Calculated properties

Formula & Symmetry & Case & Functional & Remark & Result & measured \\
\hline
BaPtAl$_{3}$ & I4mm & - & HSE06 hybrid DFT & without LO-TO splitting & highest-frequency Γ mode without LO–TO splitting 265 cm⁻¹ & - \\
Mg$_{2}$SnSiN$_{4}$ & I$\bar{4}$2m & at 2 GPa & HSE06 hybrid DFT & - & calculated direct band gap 3.268 eV & - \\
AlBAs$_{2}$ & P$\bar{4}$m2 & (001) plane strained biaxially by -1.5% & GGA-PBEsol & - & volume per atom 17.5 Å3/atom & - \\
TaRhPt & P6$_{3}$/mmc & - & r2SCAN meta-GGA & - & density of states within about 0.2 eV of the Fermi energy 0.592 states/eV per atom & - \\
Ta$_{2}$WVC$_{2}$ & Pm & - & HSE06 hybrid DFT & - & calculated band-gap energy 0.00 eV & - \\
PdIn & P63/mmc & - & MS2 & doubtful & Fermi-surface average of v$_{F}$ 8.765 10⁵ m/s & - \\
Sr$_{2}$ZnS$_{2}$F$_{2}$ & P$\bar{4}$m2 & - & GGA-PBEsol & doubtful & directionally averaged hole effective mass (harmonic mean) 0.911 mₑ & - \\
NaTlCdS2 & C2/m & - & GGA-PBEsol & - & volume per atom 25.1 Å3/atom & - \\
In$_{2}$Al$_{2}$PAs$_{3}$ & Cm & keeping the Ga$_{2}$Al$_{2}$PAs$_{3}$ lattice & GGA-PBEsol & doubtful & direction-averaged optical dielectric constant 10.21; orientationally averaged refractive index in the long-wavelength limit 3.195 & - \\
In6WO12 & R-3 & - & r2SCAN meta-GGA & - & softest optical mode frequency at q = 0 (negative if unstable) 92.94 cm⁻¹; direction-averaged optical dielectric constant 4.821; orientationally averaged refractive index in the long-wavelength limit 2.196; double refraction (n$_{e}$ − n$_{o}$) -0.063 & - \\
NaInSnF$_{6}$ & P312 & (0001) plane strained biaxially by +0.5% & HSE06 hybrid DFT & - & calculated band-gap energy 4.44 eV & - \\
TiWSi & P4/nmm & - & GGA-PBEsol & - & volume per atom 15.4 Å3/atom & - \\
Ba2ZnWSe6 & Fm-3m & - & PET-MAD-S 1.6 (machine-learned potential) & - & volume per atom 26.0 Å3/atom & - \\
Pb3Sn2S3Se2 & R3m & - & GGA-PBEsol & - & bulk modulus K 58 GPa & - \\
IrAgCs$_2$Cl$_6$ & Fm$\bar{3}$m & - & r2SCAN meta-GGA & without LO-TO splitting & highest-frequency Γ mode without LO–TO splitting 322 cm⁻¹ & - \\
La$_{3}$YBi$_{4}$ & Cmmm & - & GGA-PBEsol & without LO-TO splitting & highest-frequency Γ mode without LO–TO splitting 146 cm⁻¹ & - \\
Y$_{2}$CuAl$_{3}$ & Cm & - & r2SCAN meta-GGA & - & density of states within about 0.2 eV of the Fermi energy 0.595 states/eV per atom; Drude ħω_p (rms average over x, y and z) 3.314 eV; direction-averaged ρλ 18.53 10⁻¹⁶ Ω m² & - \\
zirconium(IV) nitride & C2/m & - & PET-OMAD-S (machine-learned potential) & - & volume per atom 13.3 Å3/atom & Zr3N4 (I-43d): volume 10.94 Å³/atom (diffraction) \\
Mg4Pt3AuGa2 & C2 & - & rev-vdW-DF2 & doubtful: it includes the strain energy of another functional's geometry & mixing enthalpy with respect to Immm Mg$_{2}$Pt$_{2}$Ga and Immm Mg$_{2}$Au$_{2}$Ga -3.946 meV/atom & - \\
Cu$_{5}$In & C2/m & - & r2SCAN meta-GGA & - & softest optical mode frequency at q = 0 (negative if unstable) 74.48 cm⁻¹ & - \\
RbLi5O6 & Imm2 & - & r2SCAN meta-GGA & - & crystallographic density D$_{x}$ 2.651 g/cm3; mean NN distance 1.766 Å; cell length a 4.300 Å; b 10.47 Å; cell parameter along the c axis 6.016 Å; average bond length from Rb to its 6 closest atoms 2.756 Å & - \\
KNN & Pm & -2.25% biaxial strain in (001), no Poisson relaxation & mTASK & - & calculated band-gap energy 3.08 eV & - \\
MgHg4STe4 & I-4m2 & -1.5% biaxial strain in the (001) plane & N12 & - & calculated band-gap energy 0.00 eV & - \\
Cu$_{2}$ZrCl$_{6}$ & R$\bar{3}$ & - & rVV10 & - & G$_{H}$ 8.34 GPa; Young's modulus E in the Hill approximation 22.11 GPa; C$_{11}$ 41.38 GPa; C$_{12}$ 21.33 GPa; C$_{13}$ 8.82 GPa & - \\